* B19 TiPt (Pmma): r2SCAN wavenumber of the lowest-lying optical phonon at the Brillouin zone centre (negative if imaginary) 70.52 cm-1
* tetragonal Ba2CaRuO6 (I4/m, no. 87): r2SCAN (remark: not the ground state; doubtful) electronic DOS in a window of about ±0.4 eV centered on the Fermi energy 0.338 states/eV per atom, spin polarization around the Fermi energy 97.25 %, largest on-site spin moment 1.202 μ_B
* monoclinic VP2 (vanadium diphosphide) (C2/m, no. 12), uniaxial [001] strain of +0.8%: r2SCAN a 8.417 angstrom, lattice parameter b 3.107 angstrom, cell parameter along the c axis 7.215 angstrom, theoretical density 4.563 g/cc, nearest-neighbor distance averaged over all atoms 2.371 angstrom, d_min(V–first shell) 2.421 angstrom; vs experiment: VP2 (C2/m): a = 8.463, b = 3.105, c = 7.169 Å (Rietveld refinement of powder XRD, on the paper's own axes); unstrained VP2 (C2/m): density = 4.557 g/cm³ (X-ray)
* rhombohedral TlAsS2 (R3m, no. 160): LC-ωPBE+SOC calculated energy band gap 5.2 eV; vs experiment: TlAsS2 (lorandite, P21/c): band gap = 2.25 eV (single crystal, polarized optical spectroscopy)
* KTaN2 (I-42d): PBEsol ΔHf -1.0 eV per atom
* Ba2LuPO6 (Fm-3m): PBEsol ΔHf -2.9 eV per atom
* rhombohedral CdSb2PbO6 (R3, no. 146): r2SCAN+rVV10 ΔHf -1.2 eV per atom
* rhombohedral PtSSe (R-3m, no. 166): rVV10 (remark: without LO-TO splitting) highest optical phonon frequency at Γ 310 cm-1
* tetragonal AlNb2W3 (P4/mmm, no. 123): PET-MAD-S 1.6 (machine-learned potential) K0 187 GPa
* tetragonal Y3Pt2Ga (P4/mmm, no. 123): r2SCAN ΔHf -1.1 eV per atom
* rhombohedral In7P2As3Sb2 (R3m, no. 160), uniaxial [1-100] strain of -1.5%: r2SCAN cell volume per atom 29 Å3/atom
* orthorhombic B2NP (Pmc2_1, no. 26): r2SCAN (remark: without LO-TO splitting) highest optical phonon frequency at Γ 960 cm-1
* tetragonal Pt4ZnGe2 (P4/mmm, no. 123): HSE03+SOC calculated energy band gap 0.0 eV
* Ca2Pt2Ga (Immm), on the lattice of Ca2Pt2Sn: AM05 electronic DOS in a window of about ±0.2 eV centered on the Fermi energy 0.455 states/eV per atom
* cubic Pt3Rh (Pm-3m, no. 221), under 4 GPa pressure: PET-OMAD-S (machine-learned potential) wavenumber of the lowest-lying optical phonon at the Brillouin zone centre (negative if imaginary) 138.6 cm-1
* hexagonal BaF2 (barium fluoride) (P-62m, no. 189): r2SCAN wavenumber of the lowest-lying optical phonon at the Brillouin zone centre (negative if imaginary) 47.17 cm-1, average ε∞ 2.469, mean long-wavelength refractive index 1.571, optical anisotropy Δn (ne − no) -0.013; vs experiment: BaF2 (Fm-3m): electronic permittivity = 2.16, refractive index = 1.47 (transparent region)